{"formula": "MgZn5O6", "sg": "Cm", "case": "+3.6% uniaxial strain along [001]", "xc": "GGA-PBE", "volume [Å³/atom]": 12.5}
{"formula": "CdCl2-type Cl2Ni", "sg": "No. 166", "case": "under 3 GPa pressure", "xc": "LDA+U", "largest on-site spin moment [μ_B]": 1.537, "experimental value": "Cl2Ni (R-3m) at ambient pressure: ordered moment = 2.11 μB (for Ni)"}
{"formula": "Cl2NiO2Sn", "case": "two-dimensional crystal, uniaxial ε = +1.5% along the shortest lattice translation", "xc": "GGA-PBE", "remark": "doubtful", "workfunction [eV]": 4.85}
{"formula": "cubic AlLaO3", "case": "-3% strain applied along the [111] axis", "xc": "GGA-PBEsol", "remark": "without LO-TO splitting", "highest phonon wavenumber at q = 0 (without LO–TO splitting) [cm-1]": 714}
{"formula": "rocksalt AgCl", "case": "initial space group P21/m", "xc": "AM05", "remark": "doubtful: it includes the strain energy of another functional's geometry", "energy difference ΔE vs. the rock salt (B1) structure [meV atom⁻¹]": 0.03}
{"formula": "Al2GaN5Y2", "sg": "No. 160", "xc": "PET-OMAD-S (machine-learned potential)", "remark": "without LO-TO splitting", "highest phonon wavenumber at q = 0 (without LO–TO splitting) [cm-1]": 782}
{"formula": "Hg3Bi2", "sg": "P-3m1", "xc": "GGA-PBEsol", "remark": "doubtful", "electronic density of states near the Fermi level (within about 0.2 eV) [states/eV per atom]": 0.494}
{"formula": "AgHfNiO4", "sg": "No. 74", "xc": "PBE+U", "volume [Å³/atom]": 12.8}